When LiRu2Si in Fm-3m, No. 225 is calculated with HISS, the mean density of states in a window of roughly ±0.2 eV centred on EF is 0.778 states/eV per atom and the average band velocity magnitude at EF is 6.194 10⁵ m/s. When Ta2Ru in P-3m1 is calculated with r2SCAN, the mean density of states in a window of roughly ±0.2 eV centred on EF is 0.349 states/eV per atom. When YMn2Cu in R3m, No. 160 is calculated with BEEF-vdW, the mean density of states in a window of roughly ±0.2 eV centred on EF is 0.572 states/eV per atom and the average band velocity magnitude at EF is 1.761 10⁵ m/s. When MgHfZn2 in Fm-3m (on the lattice of MgTiZn2) is calculated with r2SCAN, the mean density of states in a window of roughly ±0.2 eV centred on EF is 0.247 states/eV per atom, the average band velocity magnitude at EF is 6.686 10⁵ m/s, the intraband plasma frequency ωp (isotropic average) is 4.585 eV and the orientation-averaged ρλ product is 18.30 10⁻¹⁶ Ω m². When Sr4ZnIn in P4/mmm, No. 123 (-2.4% uniaxial strain along [001]) is calculated with PBEsol, the mean density of states in a window of roughly ±0.2 eV centred on EF is 0.715 states/eV per atom, the total energy per atom referenced to zero strain is 1.653 meV atom⁻¹ and the applied uniaxial stress (σ > 0 for tension) is -0.625 GPa. When Zr4PdAg in P4/mmm, No. 123 is calculated with HSE06, the mean density of states in a window of roughly ±0.2 eV centred on EF is 0.412 states/eV per atom. When Pd7In in I4/mmm, No. 139 (+3% uniaxial strain along [100]) is calculated with HSE06, the mean density of states in a window of roughly ±0.2 eV centred on EF is 0.737 states/eV per atom, the total energy per atom referenced to zero strain is 0.546 meV atom⁻¹ and the applied uniaxial stress (σ > 0 for tension) is 0.518 GPa. We ran r2SCAN+SOC on Y3PdAl3Ge2 in P-62m, No. 189 and found that its mean density of states in a window of roughly ±0.2 eV centred on EF is 0.418 states/eV per atom. We ran LDA on ZrIn2Ga in I4/mmm (at 1.5 GPa) and found that its mean density of states in a window of roughly ±0.2 eV centred on EF is 0.287 states/eV per atom and its average band velocity magnitude at EF is 7.409 10⁵ m/s. When V6GaSb in Pm-3, No. 200 (on the lattice of V6SnSb) is calculated with r2SCAN+SOC, the mean density of states in a window of roughly ±0.2 eV centred on EF is 1.494 states/eV per atom. We ran WC+SOC on Ir2PdZn4 in I4/mmm and found that its mean density of states in a window of roughly ±0.2 eV centred on EF is 0.239 states/eV per atom. We ran HISS on PtPd in Pmmn and found that its mean density of states in a window of roughly ±0.2 eV centred on EF is 1.140 states/eV per atom and its average band velocity magnitude at EF is 3.660 10⁵ m/s. We ran r2SCAN on La2NiZn in Amm2, No. 38 and found that its mean density of states in a window of roughly ±0.2 eV centred on EF is 0.893 states/eV per atom and its average band velocity magnitude at EF is 2.475 10⁵ m/s. We ran PBEsol+D3 on Mg2Si (magnesium silicide) in P63/mmc, No. 194 and found that its mean density of states in a window of roughly ±0.2 eV centred on EF is 0.373 states/eV per atom. When TaNb3 in P2/m, No. 10 is calculated with LDA, the mean density of states in a window of roughly ±0.2 eV centred on EF is 1.445 states/eV per atom and the average band velocity magnitude at EF is 4.284 10⁵ m/s. When Ta2AlC MAX phase in P63/mmc, No. 194 (+2.4% biaxial strain in the (10-10) plane, other dimensions held) is calculated with SCAN+rVV10, the mean density of states in a window of roughly ±0.2 eV centred on EF is 0.336 states/eV per atom, the total energy per atom referenced to zero strain is 23.66 meV atom⁻¹ and the average of the two in-plane principal stresses (tension taken as positive) is 10.43 GPa. When TiV3 in P4/mmm is calculated with LDA, the mean density of states in a window of roughly ±0.2 eV centred on EF is 1.886 states/eV per atom and the average band velocity magnitude at EF is 3.228 10⁵ m/s. We ran LDA on tetragonal diiron boride in I4/mcm, No. 140 and found that its mean density of states in a window of roughly ±0.2 eV centred on EF is 0.742 states/eV per atom, its spin polarization around the Fermi energy is -27.42 % and its largest single-site spin moment (m_max) is 2.085 μ_B. Experimentally, it has an ordered moment of 1.9 μB (tetragonal CuAl2-type, for Fe). When AgCu3Al2 in P3m1, No. 156 is calculated with SCAN, the mean density of states in a window of roughly ±0.2 eV centred on EF is 0.304 states/eV per atom. We ran HISS on Ba2IrZnN in P4/mmm, No. 123 (-2% uniaxial strain along [110]) and found that its mean density of states in a window of roughly ±0.2 eV centred on EF is 0.415 states/eV per atom, its total energy per atom referenced to zero strain is 0.975 meV atom⁻¹ and its applied uniaxial stress (σ > 0 for tension) is -0.758 GPa. We ran HSE06 on Zr3RhAl3Ge2 in P-62m, No. 189 and found that its mean density of states in a window of roughly ±0.2 eV centred on EF is 0.532 states/eV per atom. When HfIrAg2 in P4/mmm is calculated with rSCAN, the mean density of states in a window of roughly ±0.2 eV centred on EF is 0.748 states/eV per atom and the average band velocity magnitude at EF is 3.651 10⁵ m/s. We ran HSE06+D3(BJ) on Hf3S2Se3Te in P3m1, No. 156 and found that its mean density of states in a window of roughly ±0.2 eV centred on EF is 0.134 states/eV per atom, its Voigt–Reuss–Hill shear modulus is 30.11 GPa, its Hill-averaged Young's modulus is 72.55 GPa, its C11 is 121.6 GPa, its C12 is 19.35 GPa and its C13 is 13.21 GPa. When In4SSe in C2/m, No. 12 is calculated with LDA, the mean density of states in a window of roughly ±0.2 eV centred on EF is 0.292 states/eV per atom.